## Sn2PtS3Se3 (Cm)
r2SCAN+rVV10 results
calculated lowest direct band-gap energy E$_{dir}$: 1.437 eV

## monoclinic Pt$_4$S$_5$Se$_3$ (Pm, monoclinic)
HSE06+D3(BJ) results
remark: doubtful: it relaxed to a cell whose proportions differ from the given one's by over 8%
calculated lowest direct band-gap energy E$_{dir}$: 0.661 eV

## GaAl3N4 (Amm2)
WC results
calculated lowest direct band-gap energy E$_{dir}$: 3.208 eV
expt.: Al0.75Ga0.25N (alloy, wurtzite, P63mc): band gap 5.25 eV (film, 300 K, deep-UV photoluminescence)

## chalcopyrite silver aluminum disulfide, +2.4% biaxial strain in the (001) plane
DD-PBE0 results
calculated lowest direct band-gap energy E$_{dir}$: 3.225 eV
expt.: unstrained AgAlS2 (I-42d): band gap 3.13 eV (single crystal, room-temperature gap)

## LaScCu2O2Te2 (P4mm)
DD-RSH-CAM results
calculated lowest direct band-gap energy E$_{dir}$: 2.110 eV

## monoclinic Cd$_3$In$_2$GaP$_3$Se$_3$ (Cm, monoclinic), at 1 GPa
PBEsol+D3 results
calculated lowest direct band-gap energy E$_{dir}$: 0.522 eV

## Ca2CdIBr5 (Cm), +2.4% uniaxial strain along [010]
r2SCANh+SOC results
calculated lowest direct band-gap energy E$_{dir}$: 3.831 eV

## MgY2GeN4 (I-42m)
MS2 results
calculated lowest direct band-gap energy E$_{dir}$: 2.142 eV

## Cd2SiS4 (I-42m)
r2SCANh results
calculated lowest direct band-gap energy E$_{dir}$: 3.703 eV

## tetragonal Ga$_4$SiO$_4$ (I$\bar{4}$, tetragonal)
HSE06 results
calculated lowest direct band-gap energy E$_{dir}$: 2.500 eV

## LaPO4 (I41/a), on the lattice of LaAsO4
DD-RSH-CAM results
calculated lowest direct band-gap energy E$_{dir}$: 8.518 eV
expt.: unstrained LaPO4 (P21/c): optical gap 8.0 eV (host exciton creation energy near 10 K)

## wurtzite InAs (P63mc), +2% uniaxial strain along [11-20], other dimensions held
HISS results
calculated lowest direct band-gap energy E$_{dir}$: 0.713 eV
energy difference ΔE with respect to the unstrained lattice: 3.805 meV per atom
tension-positive uniaxial stress: 2.148 GPa
expt.: InAs (wurtzite, P63mc): band gap 0.48 eV (nanostructure, 10 K, polarized photocurrent spectroscopy)

## trigonal RbKZn$_2$As$_2$ (P$\bar{3}$m1, trigonal), on the lattice of RbKZn2P2
vdW-DF3-opt2 results
calculated lowest direct band-gap energy E$_{dir}$: 0.476 eV

## Cs2AuBr (P4/mmm), on the lattice of Cs2AuCl
r2SCAN+D3(BJ) results
calculated lowest direct band-gap energy E$_{dir}$: 3.046 eV

## YTlS2 (R-3m), on the lattice of YTlSe2
HLE17 results
calculated lowest direct band-gap energy E$_{dir}$: 3.156 eV

## tetragonal Sc$_2$InN$_3$ (I4/mmm, tetragonal)
r²SCAN results
calculated lowest direct band-gap energy E$_{dir}$: 0.964 eV

## monoclinic Na$_2$LaBiTe$_4$ (P2/m, monoclinic)
r²SCAN results
calculated lowest direct band-gap energy E$_{dir}$: 1.749 eV

## monoclinic CdHg$_2$In$_3$Sb$_3$Se$_3$ (Cm, monoclinic)
B3PW91 results
calculated lowest direct band-gap energy E$_{dir}$: 0.456 eV

## monoclinic BaZrAs$_2$O$_8$ (C2/m, monoclinic), on the lattice of BaTiAs2O8
DD-r2SCANH results
calculated lowest direct band-gap energy E$_{dir}$: 7.517 eV

## Na2NiZnO4 (P2/m), +2.4% uniaxial strain along [100], other dimensions held
HSE06 results
remark: doubtful
calculated lowest direct band-gap energy E$_{dir}$: 1.327 eV

## orthorhombic K$_2$MgH$_3$F (Immm, orthorhombic), at 3 GPa
HSE06 results
calculated lowest direct band-gap energy E$_{dir}$: 5.248 eV

## hexagonal GaAl$_2$N$_3$ (P6$_3$mc, hexagonal), at 8 GPa
M06-SX results
calculated lowest direct band-gap energy E$_{dir}$: 5.323 eV
expt.: GaAl2N3 (alloy, P63mc): band gap 4.87 eV (film, optical transmittance and reflectance)

## ZrRuFeSn (F-43m), +2.4% uniaxial strain along [110]
r²SCAN results
remark: doubtful: the gap is so narrow that the bands may be crossed or inverted
calculated lowest direct band-gap energy E$_{dir}$: 0.154 eV

## Mg2CdZnTe4 (P-4m2), at 1.5 GPa
PBE0 results
calculated lowest direct band-gap energy E$_{dir}$: 3.183 eV